Boltzmann equation in r2SCAN, with Ta's mass set to 92.9 predicts that BaTa2O3(PO4)2 (R-3c) (temperature: 300, mass of: Ta, mass: 92.9) has a share of the lattice thermal conductivity that is tunnelling between modes at 300 K by the Boltzmann equation in r2SCAN, with one element's mass changed of 25.49 %, a share of the heat-carrying phonons' scattering that is by four-phonon collisions at 300 K by the Boltzmann equation in r2SCAN, with one element's mass changed of 14.8 %, a free path beyond which half of the heat is carried at 300 K by the Boltzmann equation in r2SCAN, with one element's mass changed of 5.0 nm, a lattice thermal conductivity along a at 300 K by the Boltzmann equation in r2SCAN, with one element's mass changed of 2.00 W/(m K), a lattice thermal conductivity along b at 300 K by the Boltzmann equation in r2SCAN, with one element's mass changed of 2.00 W/(m K) and a lattice thermal conductivity along c at 300 K by the Boltzmann equation in r2SCAN, with one element's mass changed of 1.31 W/(m K). r2SCAN+rVV10 predicts that GaSn2Sb (I-42d, tetragonal) has a shear modulus of 27 GPa and a Young's modulus of 68 GPa. r2SCAN gives LaRuSi3 (I4mm, tetragonal) a density of 5.94 g/cm³, an energy above competing phases of 4 meV/atom, a cohesive energy of 5.58 eV/atom and a states at Fermi level of 0.37 per eV per atom. PBEsol predicts that LiAcBi (P-6m2) has an energy of formation of -0.75 eV per atom. r2SCAN predicts that Hf3AlB8 (P6/mmm, hexagonal) has a bulk modulus of 234 GPa. HSE06, with a whole hole gives glaserite tripotassium sodium disulfate (element: S, hole: whole) a first inflection of the S K edge in HSE06 of 2479.3 eV, a first peak of the S K edge in HSE06 of 2479.8 eV, a cross-section at the first peak of the S K edge in HSE06 of 1.182 Mb and a tallest peak of the S K edge in HSE06 of 2479.8 eV. r2SCAN0 gives K3Lu(PO4)2 (potassium lutetium double phosphate) (P-3, trigonal) a calculated least direct gap of 8.10 eV, a density of 3.94 g/cm³ and an energy above competing phases of -39 meV/atom. r2SCAN+U predicts that Sr3Ti5O12 (Ia-3d, cubic) has a bulk modulus of 120 GPa. Eliashberg theory (on r2SCAN's linear response, with PBEsol's spin-orbit correction) gives HfGe2 (hafnium digermanide) (Cmcm, orthorhombic) a Sommerfeld coefficient γ in r2SCAN, with any correction for spin-orbit coupling of 2.36 mJ/(mol K²), a superconducting temperature by anisotropic Eliashberg theory in r2SCAN, with any correction for spin-orbit coupling of 0.0 K, an electron-phonon coupling λ of 0.32, a superconducting temperature by isotropic Eliashberg theory in r2SCAN, with any correction for spin-orbit coupling of 0.0 K, a product of λ and the phonons' mean square energy in r2SCAN, with any correction for spin-orbit coupling of 113 meV² and a logarithmic mean energy of the phonons that couple of 16.3 meV. r2SCAN gives the (210) surface plane of TiW3 (Fm-3m, cubic) a work function of 4.14 eV. HSE06 predicts that layered hexagonal MgMoN2 has a calculated least direct gap of 2.38 eV and a calculated band gap with spin-orbit coupling of 1.24 eV. r2SCAN gives WAl5 (P6_322, hexagonal) a bulk modulus of 140 GPa. HSEsol predicts that Ba2ZnO2Cl2 (C2/m) has a calculated least direct gap of 5.74 eV, a density of 4.68 g/cm³ and an energy above competing phases of 38 meV/atom. G0W0@r2SCAN (with r2SCAN's spin-orbit coupling added) predicts that zinc-blende cadmium(II) selenide (F-43m, cubic) has a calculated least direct gap by G0W0 with spin-orbit coupling of 1.53 eV and a calculated excess of the least direct gap over the band gap by G0W0 with spin-orbit coupling of 0.00 eV. r2SCAN+rVV10 gives the (0001) surface of Sb3AsTe3 (R-3m) a surface energy of 0.17 J/m². Boltzmann equation in r2SCAN gives CuScS2 (P3m1, trigonal) a share of the lattice thermal conductivity that is tunnelling between modes at 300 K by the Boltzmann equation in r2SCAN of 3.57 %, a ratio of the best direction's lattice thermal conductivity to the worst's at 300 K by the Boltzmann equation in r2SCAN of 1.34, a lattice thermal conductivity in its worst direction at 300 K by the Boltzmann equation in r2SCAN of 3.60 W/(m K), a mean width of the phonons, as a share of their frequency, at 300 K by the Boltzmann equation in r2SCAN of 3.28 % and a mean lattice thermal conductivity in r2SCAN at 300 K of 4.4 W/(m K). r2SCAN, with a whole hole predicts that AuIn3O6 (P-1, triclinic) (element: O, hole: whole) has a first inflection of the O K edge with a whole hole of 529.8 eV, a first peak of the O K edge with a whole hole of 530.4 eV, a cross-section at the first peak of the O K edge with a whole hole of 0.542 Mb and a tallest peak of the O K edge with a whole hole of 533.5 eV. HSE06+D3 gives HgCdTeSe (R3m) a volume of 30.7 Å³ per atom. r2SCAN gives Ti2ZnN (P6_3/mmc, hexagonal) a phonon-limited resistivity at 300 K along the best direction in r2SCAN, with any correction for spin-orbit coupling of 28.37 μΩ cm. r2SCAN+rVV10 gives LiSr4B3N6 (Im-3m) a net moment of 0.00 μB per atom. isotropic Eliashberg theory in r2SCAN predicts that Sr2CaRh (Cmcm, orthorhombic) has a superconducting temperature by isotropic Eliashberg theory in r2SCAN, with any correction for spin-orbit coupling of 0.0 K. r2SCAN gives AlB2-type titanium diboride an energy of formation of -1.11 eV per atom. When TiB2 (P6/mmm) is measured, the formation enthalpy is -76.6 kcal/mol (298 K, recommended from two calorimetric studies). r2SCAN gives Ti10Ga3As3 (P-62m, hexagonal) a net moment of 0.00 μB per atom. r2SCAN+U, with HSE06's ε∞ gives Fe5(PO4)4 (P-1) a static permittivity of 8.6. Boltzmann equation in r2SCAN gives Zn2GaO2N (Cmc21) a share of the lattice thermal conductivity that is tunnelling between modes at 300 K by the Boltzmann equation in r2SCAN of 0.66 %, a ratio of the best direction's lattice thermal conductivity to the worst's at 300 K by the Boltzmann equation in r2SCAN of 1.21, a lattice thermal conductivity in its worst direction at 300 K by the Boltzmann equation in r2SCAN of 33.13 W/(m K), a mean width of the phonons, as a share of their frequency, at 300 K by the Boltzmann equation in r2SCAN of 1.01 %, a mean lattice thermal conductivity at 300 K by the Boltzmann equation in r2SCAN of 36.90 W/(m K) and a mean lattice thermal conductivity in r2SCAN at 300 K in grains of 20 nm of 6.76 W/(m K). r2SCAN predicts that NbMoO4 (Cmmm) has a largest atomic moment of 1.44 μB, a magnetisation of 0.00 T, a size of the spin polarisation at Fermi level of 0.00 % and a lead of parallel spins over the best other order of -85 meV per magnetic atom. Boltzmann equation in r2SCAN+U, with Sr's mass set to 40 predicts that SrV2O5 (Pmmn, orthorhombic) (temperature: 300, mass of: Sr, mass: 40.0) (remark: without scattering by spins) has a lattice thermal conductivity along b at 300 K by the Boltzmann equation in r2SCAN+U, with one element's mass changed of 8.28 W/(m K) and a lattice thermal conductivity along c at 300 K by the Boltzmann equation in r2SCAN+U, with one element's mass changed of 4.66 W/(m K). Boltzmann transport with scattering in proportion to the density of states (r2SCAN's bands fitted to HSE06's, with spin-orbit coupling) predicts that BiSb3Te6 (R3m) (temperature: 600, bands: hse06) has a Seebeck coefficient without doping at 600 K, with scattering in proportion to the density of states of 51 μV/K. HSE06 gives BaSm2CoO5 (Imm2, orthorhombic) a volume of 14.5 Å³ per atom. In the lab, BaSm2CoO5 (Immm) shows a volume of 14.54 Å³/atom (diffraction). Boltzmann equation in r2SCAN gives CaZrGeO5 (P-1) a share of the lattice thermal conductivity that is tunnelling between modes at 300 K by the Boltzmann equation in r2SCAN of 20.48 %, a ratio of the best direction's lattice thermal conductivity to the worst's at 300 K by the Boltzmann equation in r2SCAN of 1.35, a lattice thermal conductivity in r2SCAN at 300 K in the worst direction of 2.32 W/(m K), a mean width of the phonons, as a share of their frequency, at 300 K by the Boltzmann equation in r2SCAN of 3.52 % and a mean lattice thermal conductivity at 300 K by the Boltzmann equation in r2SCAN of 2.78 W/(m K). r2SCAN predicts that the (312) surface plane of Nb6InSb (Pm-3, cubic) has a surface energy of 2.09 J/m². r2SCAN gives La4BiSe3 (R-3m, rhombohedral) a shear modulus of 34 GPa and a Young's modulus of 87 GPa.